First-principles data

* Ba3Al2In2 [Immm]: PET-MAD-S 1.6 (machine-learned potential) heat of formation -0.45 eV per atom
* Au2In3Sb [R3m]: PET-OMat-S (machine-learned potential) single-crystal elastic constant C44 8.18 GPa
* MgCoO2 [Pmc21], -0.75% biaxial strain in the (001) plane: rigid-ion Morse (force field) strain energy 0.564 meV atom⁻¹, half-trace of the in-plane stress tensor (compression negative) -1.009 GPa
* Li6PAs [P-6m2]: PBE cell parameter a 4.315 Å, lattice constant c 7.701 Å, density 1.973 g/cm3, ⟨d_NN⟩ 2.507 Å, minimum first-shell coordination distance d_min of As 2.491 Å, distance from As to its farthest first-shell neighbor 2.812 Å
* Zn6S5Se [P3m1], -1% biaxial strain in the (0001) plane: Stillinger-Weber (force field) atomic volume 20.1 Å³ per atom
* CdMnGeO4 [Imma], +1.2% biaxial strain in the (001) plane: PBEsol atomic volume 12.1 Å³ per atom
* In2CO [R-3m]: TPSS density of states N(E) averaged over approximately E_F ± 0.2 eV 0.184 states/eV per atom, average Fermi velocity 4.916 10⁵ m/s
* K4SnS4 [P-43m]: PBE (remark: without LO-TO splitting) highest-frequency Γ mode without LO–TO splitting 315 cm⁻¹
* CoNiSe2 [P-3m1], +1% biaxial strain in the (0001) plane: PBEsol out-of-plane strain ε_⊥ for the (0001) orientation -0.938 %
* cubic SnTe: vdW-DF-cx polycrystalline shear modulus in the Voigt-Reuss-Hill approximation 26.41 GPa, VRH-averaged elastic modulus E 65.82 GPa, single-crystal elastic constant C11 130.4 GPa, single-crystal elastic constant C12 -0.41 GPa, single-crystal elastic constant C44 12.86 GPa, ν (Hill average) 0.246; vs expt.: shear modulus = 20.8 GPa (isotropic average of measured elastic constants), Young's modulus = 51.2 GPa (ultrasonic pulse echo), C11 = 109.3 GPa (cubic, 293 K), C12 = 7.5 GPa (298 K), C44 = 9.7 GPa (rock salt, 293 K), Poisson's ratio = 0.267 (isotropic average of measured elastic constants)
* β-Bi2Pd: PBE+D3(BJ) cell parameter a 3.368 Å, lattice constant c 12.70 Å, density 12.08 g/cm3, ⟨d_NN⟩ 2.970 Å; vs expt.: a = 3.369, c = 12.98 Å (tetragonal beta phase, single crystal, X-ray diffraction), density = 11.87 g/cm³ (β, X-ray density)
* AgIn [C2/m], -1.2% biaxial strain in the (001) plane: PBEsol min. optical phonon freq. at Γ (imag. as negative) 65.44 cm⁻¹
* FePb2TaS6 [Fm-3m]: PBE density 6.413 g/cm3, ⟨d_NN⟩ 2.572 Å, cell parameter a 9.560 Å, mean bond length between the S site and its 2 nearest neighbours 2.390 Å
* rock-salt CdTe [Fm-3m], -2.25% uniaxial strain along [110], other dimensions held: PBEsol density of states N(E) averaged over approximately E_F ± 0.2 eV 0.425 states/eV per atom, average Fermi velocity 5.943 10⁵ m/s, strain energy 4.119 meV atom⁻¹, uniaxial stress (tension positive) -2.038 GPa
* TaNbAsP [Pmm2], -0.75% biaxial strain in the (001) plane: r²SCAN atomic volume 16.5 Å³ per atom
* NbW3CN3 [P3m1], on the lattice of VW3CN3: WC density of states N(E) averaged over approximately E_F ± 0.2 eV 0.356 states/eV per atom
* GaAl6Sb7 [I-4m2]: PET-OMat-S (machine-learned potential) atomic volume 30.2 Å³ per atom
* monoclinic CoSb2: PBEsol minimum first-shell coordination distance d_min of Co 2.478 Å, distance from Co to its farthest first-shell neighbor 2.570 Å
* GdCo4C [P6/mmm]: PBE+U net spin moment 0.69 Bohr magnetons per atom
* MgZn3O4 [P3m1], +1% biaxial strain in the (0001) plane: PBEsol strain energy 1.252 meV atom⁻¹, half-trace of the in-plane stress tensor (compression negative) 2.005 GPa
* HfZrTiN3 [C2/m], +0.5% biaxial strain in the (001) plane: PET-OMat-S (machine-learned potential) atomic volume 11.3 Å³ per atom
* CdZnSn2O6 [R3], +3% biaxial strain in the (10-10) plane, other dimensions held: LDA calculated E_gap 0.79 eV
* Ge2TeSe, 2D sheet, -1% uniaxial strain along a shortest lattice vector: LDA directionally averaged hole effective mass (harmonic mean) 0.239 m₀
* WMoSe2Te2 [P3m1], -0.8% uniaxial strain along [1-100]: PBE+D3(BJ) cell parameter a 3.368 Å, lattice constant c 13.28 Å, density 8.783 g/cm3, ⟨d_NN⟩ 2.594 Å, minimum first-shell coordination distance d_min of Te 2.703 Å, distance from Te to its farthest first-shell neighbor 2.716 Å
* Hg2MgTe3 [P3m1]: MACE-MPA-0 (machine-learned potential) single-crystal elastic constant C44 11.17 GPa, ν (Hill average) 0.326, aggregate compressional wave velocity V_P 2.938 km s⁻¹, isotropic aggregate V_S 1.494 km s⁻¹, Debye temperature from elastic constants 150.6 K
* GeSi2 [Imm2]: PBEsol (remark: without LO-TO splitting) highest-frequency Γ mode without LO–TO splitting 479 cm⁻¹
* Mo2ZrN3 [P-3m1], +1% biaxial strain in the (0001) plane: PBE atomic volume 10.9 Å³ per atom
* Cd2SeTe [R3m]: PET-OMAD-S (machine-learned potential) atomic volume 31.1 Å³ per atom
* In2AlNSb2 [I-4m2]: LDA (remark: without LO-TO splitting) highest-frequency Γ mode without LO–TO splitting 370 cm⁻¹
* wurtzite GaSb [P63mc]: SCAN atomic volume 28.6 Å³ per atom
* Bi2InGaO6 [P-6m2]: PBEsol density 8.085 g/cm3, ⟨d_NN⟩ 2.091 Å, cell parameter a 3.674 Å, lattice constant c 12.27 Å, mean bond length between the Bi site and its 6 nearest neighbours 2.381 Å
* Ge3Si7 [Cm], -1% biaxial strain in the (100) plane: PBE m_e* 0.27 m₀